Calculated properties

Formula	Symmetry	Case	Theory	Remark	Highest Γ-point phonon frequency [cm⁻¹]	experiment
Na2AlGaTe4	I-42m	-	r2SCAN+D3(BJ)-ATM	without LO-TO splitting	322	-
LiVTe2	P6_3/mmc	+2% biaxial strain in the (0001) plane, other dimensions held	PET-OMAD-S (machine-learned potential)	without LO-TO splitting	295	-
Nb4N3	Cmmm	-	PET-OMAD-S (machine-learned potential)	without LO-TO splitting	632	-
SnGeSeTe	P2_1/m	-1% uniaxial strain along [010]	DFT-LDA	without LO-TO splitting	205	-
SnC7Si4	P1	-	GFN1-xTB (tight binding)	without LO-TO splitting	1480	-
W2InGaO8	Imm2	at 3 GPa	MACE-MPA-0 (machine-learned potential)	without LO-TO splitting	736	-
C54 TiGe2	-	+2% biaxial strain in the (100) plane	HSE06 hybrid DFT	without LO-TO splitting	288	-
TaNb5Fe2	I4/mmm	-	r2SCAN meta-GGA	without LO-TO splitting	240	-
LaFeCoP2	I-4m2	-	HSE06 hybrid DFT	without LO-TO splitting	420	-
SnGeS3	R-3	-	DFT-LDA	without LO-TO splitting	299	SnGeS3 (P21/c): highest zone-centre phonon 432 cm⁻¹ (single crystal, 4.2 K, unpolarised Raman scattering)
CaAlAsO	P6_3mc	-	DFT (PBEsol)	without LO-TO splitting	772	-
SbRh3	Pm-3m	-	DFT-LDA	without LO-TO splitting	237	-
Pt3CuAl2	P4/mmm	-	DFT (PBEsol)	without LO-TO splitting	330	-
Ag2Ga3Al3	R32	-	PET-OMAD-S (machine-learned potential)	without LO-TO splitting	328	-
Ta2Si3Ge5	R3m	-	PET-OMat-S (machine-learned potential)	without LO-TO splitting	388	-
Ni2Ge	P6_3/mmc	-	DFT (PBEsol)	without LO-TO splitting	299	-
CrAlCl6	R-3	-	DFT (PBEsol)	without LO-TO splitting	331	-
FeTe	Fm-3m	-	AM05	not the ground state; without LO-TO splitting	149	-
ZrPd6In	P4/mmm	-	DFT (PBEsol)	without LO-TO splitting	206	-
MgGeN2	R-3m	-1.5% biaxial strain in the (10-10) plane	DFT (PBEsol)	without LO-TO splitting	689	-
Al2PAs	P3m1	-	PET-OMat-S (machine-learned potential)	without LO-TO splitting	451	-
AlTe	Fm-3m	on the lattice of GaTe	DFT (PBEsol)	without LO-TO splitting	150	-
InAl2NP2	P3m1	-	DFT (PBEsol)	without LO-TO splitting	679	-
PbCd3Se2Te2	Cm	-	DFT (PBEsol)	without LO-TO splitting	142	-